Simulation summary

Experiment gives Ta2O5 (Amm2) at ambient pressure a band gap of 4.0 eV (powder, diffuse reflectance). Calculations on Ta2O5 in I4/mmm (at 20 GPa) with HSE06@PBE yield a calculated smallest direct gap of 3.451 eV.
Calculations on Y3SiN4Br in P-43m with HSE06@PBE yield a calculated smallest direct gap of 3.251 eV.
With PW91, we obtain for ScGaN2 in P3m1 a calculated smallest direct gap of 2.177 eV.
Calculations on In2GaAlO6 in P-6m2 (-0.75% biaxial strain in the (0001) plane) with PBE0@PBE yield a calculated smallest direct gap of 4.242 eV.
Calculations on ordered Mg0.25Zn0.75Se in Cm with HSE06@PBE yield a calculated smallest direct gap of 2.339 eV.
In experiments on unstrained SnS2 (CdI2 type (C6), P-3m1), the smallest direct gap is 2.88 eV (direct transition, optical absorption). With GW (G0W0@PBE), we obtain for 4H-tin disulfide in P63mc (-0.8% equibiaxial strain in (0001)) a calculated smallest direct gap of 2.254 eV.
Calculations on hafnium silicate in Fmmm with HSE06@PBE yield a calculated smallest direct gap of 5.939 eV.
With HSE06@PBE, we obtain for half-Heusler MgLiP (uniaxial strain ε = -0.5% along [110]) a calculated smallest direct gap of 3.349 eV.